DFT results

## (100)-oriented tetragonal SbTeU surface (P4/nmm, #129), 10.6 Å film
PBEsol results
calculated VBM–CBM gap: 0.00 eV
measured: bulk SbTeU (P4/nmm): band gap = 0 eV (a metal, no gap)

## monoclinic intermetallic Sc6Pd5In (C2/m, #12), neutral Sc vacancy (V_Sc) (next to 1 In, 7 Pd and 6 Sc), 24-atom cell, from the pure elements
r2SCAN+SOC results
remark: doubtful: it includes the strain energy of another functional's geometry
defect formation enthalpy ΔHf: 1.61 eV